Ga₂AlNAs₂ (I4̄m2) was studied in hybrid DFT (HSE06), where its calculated minimum direct band gap equals 0.713 eV and its directionally averaged hole effective mass (harmonic mean) equals 0.198 m0.
Within AM05, GaAsSSe₃ (P1) is found to have a calculated minimum direct band gap of 1.268 eV.
Within DFT (r2SCAN), ZnGa2SiP4 (I-42m) is found to have a calculated minimum direct band gap of 1.759 eV.
Within hybrid DFT (HSE06), Na3TaSe4 (I-42m) (at 3 GPa) is found to have a calculated minimum direct band gap of 3.447 eV.
Cl (Cmce) (at 8 GPa) was studied in HSE06+D3, where its calculated minimum direct band gap equals 4.165 eV.
Ga₃VO₇ (R3m) ((112̄0)-plane biaxial strain: -1%) was studied in hybrid DFT (HSE06), where its calculated minimum direct band gap equals 5.009 eV.
Within DFT (PBEsol), MgCuP (P63mc) is found to have a calculated minimum direct band gap of 0.497 eV.
Within DFT (PBEsol), ordered FrNaTe₀.₇₅Se₀.₂₅ (I4mm) (+2% axial strain in the [110] direction) is found to have a calculated minimum direct band gap of 1.693 eV.
ordered PbCdS₁.₅Te₀.₅ (Pm) was studied in optB88-vdW, where its calculated minimum direct band gap equals 1.101 eV.
Within hybrid DFT (HSE06), rock salt lead telluride (uniaxial [110] strain of +2.25%, laterally clamped) is found to have a calculated minimum direct band gap of 1.226 eV. In the lab, unstrained PbTe (rocksalt, Fm-3m) shows a smallest direct gap of 0.32 eV (300 K, direct).
AcScF6 (R-3m) (at 8 GPa) was studied in r2SCAN0, where its calculated minimum direct band gap equals 10.31 eV.
Within DD-RSH-CAM, InBN₂ (P4̄m2) (+3% axial strain in the [001] direction) is found to have a calculated minimum direct band gap of 1.588 eV.
GeSb₂Se₄ (R3̄m) was studied in hybrid DFT (HSE06), where its calculated minimum direct band gap equals 0.419 eV.
KTl₂TaO₄ (Cm) was studied in DD-RSH-CAM, where its calculated minimum direct band gap equals 5.003 eV.
rock-salt ZnO (Fm-3m) (+1.5% uniaxial strain along [001], other dimensions held) was studied in GW (G₀W₀@HSE06), where its calculated minimum direct band gap equals 4.171 eV. In the lab, unstrained ZnO (wurtzite, P63mc) shows a band gap of 3.37 eV.
titanite-type CaGe₂O₅ (C2/c) (-1% axial strain in the [010] direction) was studied in DFT (PBEsol), where its calculated minimum direct band gap equals 2.754 eV.
Cu₂SnCl₆ (R3̄) was studied in rVV10, where its calculated minimum direct band gap equals 0.230 eV.
Within DFT (r2SCAN), BeCd2ZnTe4 (R3m) is found to have a calculated minimum direct band gap of 1.497 eV.
Within HSE06+D3(BJ), Ga₃TeSe₂ (Cm) ((001)-plane biaxial strain: -0.5%) is found to have a calculated minimum direct band gap of 1.455 eV, an E(ε) − E(0) of 0.314 meV atom⁻¹ and an average in-plane stress (σ_xx + σ_yy)/2 (tensile > 0) of -0.420 GPa.
Within PBEsol+D3, BaGa2Se2Te2 (Cccm) is found to have a calculated minimum direct band gap of 1.135 eV.
ordered Hg₀.₂₅Zn₀.₇₅Se₀.₂₅Te₀.₇₅ (R3m) was studied in evGW0@r2SCAN, where its calculated minimum direct band gap equals 0.822 eV.
Bi₂S₂Te (C2/m) was studied in PBE0, where its calculated minimum direct band gap equals 2.311 eV.
Within DFT (PBEsol), AlB₂N₃ (P3m1) (-0.5% axial strain in the [112̄0] direction) is found to have a calculated minimum direct band gap of 3.966 eV.
Within DD-RSH-CAM, BaAl2O4 (Ama2) (-1% biaxial strain in the (001) plane) is found to have a calculated minimum direct band gap of 7.794 eV. As measured, unstrained BaAl2O4 (P63) has a band gap of 5.8 eV (approximate).
ZrSn₂S₃Se₃ (P3m1) was studied in HSE06+D3(BJ), where its calculated minimum direct band gap equals 1.883 eV and its directionally averaged hole effective mass (harmonic mean) equals 0.351 m0.
Within vdW-DF3-opt1, indium selenoiodide (InSeI) (C2/m) (remark: doubtful: it relaxed to a cell whose proportions differ from the given one's by over 8%) is found to have a calculated minimum direct band gap of 0.852 eV.
Within optB88-vdW, ordered W₀.₅Mo₀.₅S₂ (P6̄m2) ((0001)-plane biaxial strain: +1.5%) is found to have a calculated minimum direct band gap of 1.333 eV. In the lab, unstrained W0.5Mo0.5S2 (alloy, 2H, P63/mmc) shows a smallest direct gap of 1.94 eV (80 K, reflectance spectroscopy).
Within hybrid DFT (HSE06), MgZn₂SSe₂ (Cm) (keeping the CdZn₂SSe₂ lattice) is found to have a calculated minimum direct band gap of 2.801 eV.
Within HISS, Al2Se3 (Imm2) is found to have a calculated minimum direct band gap of 2.794 eV. Experiment gives Al2Se3 (defect wurtzite, P63mc) a band gap of 3.1 eV (300 K).
ordered Rb₀.₅K₀.₅HI₂ (I222) was studied in HISS, where its calculated minimum direct band gap equals 5.085 eV, its directionally averaged hole effective mass (harmonic mean) equals 0.865 m0, its Voigt–Reuss–Hill shear modulus equals 4.91 GPa, its modulus of elasticity (Hill average) equals 12.52 GPa, its Poisson's ratio (Hill) equals 0.276 and its polycrystalline P-wave velocity equals 2.112 km s⁻¹.
Within HSE06+D3(BJ), ordered InTe₀.₂₅Se₀.₅S₀.₂₅ (Cm) ((100)-plane biaxial strain: -1.5%) is found to have a calculated minimum direct band gap of 1.401 eV, an E(ε) − E(0) of 3.625 meV atom⁻¹ and an average in-plane stress (σ_xx + σ_yy)/2 (tensile > 0) of -1.372 GPa.
Within hybrid DFT (HSE06), Sn2HgZn3Te6 (P3m1) is found to have a calculated minimum direct band gap of 0.973 eV.